{"compound": "Zn2TiO4", "space_group": "Fd-3m", "experimental value": "Zn2TiO4 (alloy, Fd-3m): highest zone-centre phonon 721 cm⁻¹ (295 K, polarized Raman)", "method": "r²SCAN", "remark": "without LO-TO splitting", "highest Γ-point phonon frequency [cm^-1]": 763}
{"compound": "Rb5CuSbAs", "space_group": "R3m", "system": "on the lattice of Cs5CuSbAs", "method": "PET-MAD-S 1.6 (machine-learned potential)", "remark": "without LO-TO splitting", "highest Γ-point phonon frequency [cm^-1]": 238}
{"compound": "C2Nb4SnZn", "space_group": "P-6m2", "method": "SevenNet-0 (machine-learned potential)", "remark": "without LO-TO splitting", "highest Γ-point phonon frequency [cm^-1]": 564}
{"compound": "FeNi5", "space_group": "P4/mmm", "method": "MACE-MPA-0 (machine-learned potential)", "remark": "without LO-TO splitting", "highest Γ-point phonon frequency [cm^-1]": 265}
{"compound": "Sc4PSe3", "space_group": "Pm-3m", "system": "-2% biaxial strain in the (111) plane", "method": "PET-OMAD-S (machine-learned potential)", "remark": "without LO-TO splitting", "highest Γ-point phonon frequency [cm^-1]": 306}
{"compound": "P2SiTa", "space_group": "Amm2", "method": "HSE", "remark": "without LO-TO splitting", "highest Γ-point phonon frequency [cm^-1]": 494}
{"compound": "Hg2SnGeP4", "space_group": "I-4", "system": "on the lattice of Hg2SnSiP4", "method": "r²SCAN", "remark": "without LO-TO splitting", "highest Γ-point phonon frequency [cm^-1]": 379}
{"compound": "AlGeO3", "space_group": "P-31m", "system": "at 2.5 GPa", "method": "GGA-PBEsol", "remark": "without LO-TO splitting", "highest Γ-point phonon frequency [cm^-1]": 804}
{"compound": "half-Heusler BiRhZr", "method": "optB88-vdW", "remark": "without LO-TO splitting", "highest Γ-point phonon frequency [cm^-1]": 186}
{"compound": "Al3As2Ga3P4", "space_group": "P3m1", "method": "GGA-PBEsol", "remark": "without LO-TO splitting", "highest Γ-point phonon frequency [cm^-1]": 450}
{"compound": "CdSe2Sn2Te", "space_group": "P3m1", "system": "+1.5% biaxial strain in the (0001) plane", "method": "r²SCAN", "remark": "without LO-TO splitting", "highest Γ-point phonon frequency [cm^-1]": 145}
{"compound": "IrNiSn4", "space_group": "P4/mmm", "method": "PET-OMat-S (machine-learned potential)", "remark": "without LO-TO splitting", "highest Γ-point phonon frequency [cm^-1]": 173}
{"compound": "AgAuCaCdMg", "space_group": "C2221", "system": "on the lattice of CaMgAgAuZn", "method": "r²SCAN", "remark": "without LO-TO splitting", "highest Γ-point phonon frequency [cm^-1]": 266}
{"compound": "ordered Cs0.5Li0.5I", "space_group": "P4/nmm", "method": "r2SCAN+D4", "remark": "without LO-TO splitting", "highest Γ-point phonon frequency [cm^-1]": 325}
{"compound": "Au2SbSn", "space_group": "R-3m", "method": "GGA-PBEsol", "remark": "without LO-TO splitting", "highest Γ-point phonon frequency [cm^-1]": 121}
{"compound": "BrCoO6Sr", "space_group": "P312", "method": "LDA+U", "remark": "without LO-TO splitting", "highest Γ-point phonon frequency [cm^-1]": 709}
{"compound": "ZnS", "space_group": "R3m", "system": "+4.5% biaxial strain in the (0001) plane, other dimensions held", "experimental value": "unstrained ZnS (F-43m): highest zone-centre phonon 277.5 cm⁻¹ (16 K, Raman scattering)", "method": "PET-OMAD-S (machine-learned potential)", "remark": "without LO-TO splitting", "highest Γ-point phonon frequency [cm^-1]": 311}
{"compound": "ordered Sn0.5Ge0.5O2", "space_group": "Pmmm", "method": "DFT-LDA", "remark": "without LO-TO splitting", "highest Γ-point phonon frequency [cm^-1]": 845}
{"compound": "AlGaMgO4", "space_group": "Imma", "method": "GGA-PBEsol", "remark": "without LO-TO splitting", "highest Γ-point phonon frequency [cm^-1]": 732}
{"compound": "cubic CaF2", "system": "+3.38% shear strain between [110] and [001]", "experimental value": "unstrained CaF2 (fluorite, Fm-3m): highest zone-centre phonon 320 cm⁻¹ (Raman spectroscopy)", "method": "HSE", "remark": "without LO-TO splitting", "highest Γ-point phonon frequency [cm^-1]": 322}
{"compound": "AuNi4", "space_group": "R-3m", "system": "at 8 GPa", "method": "GGA-PBEsol", "remark": "without LO-TO splitting", "highest Γ-point phonon frequency [cm^-1]": 316}
{"compound": "lautite (AsCuS)", "space_group": "Pnma", "method": "r²SCAN", "remark": "without LO-TO splitting", "highest Γ-point phonon frequency [cm^-1]": 371}
{"compound": "Ag4Cu4Ge", "space_group": "I4/mmm", "method": "MACE-MPA-0 (machine-learned potential)", "remark": "without LO-TO splitting", "highest Γ-point phonon frequency [cm^-1]": 178}
{"compound": "AgHg2GaS4", "space_group": "I-42m", "system": "+2% biaxial strain in the (001) plane", "method": "r²SCAN", "remark": "without LO-TO splitting", "highest Γ-point phonon frequency [cm^-1]": 332}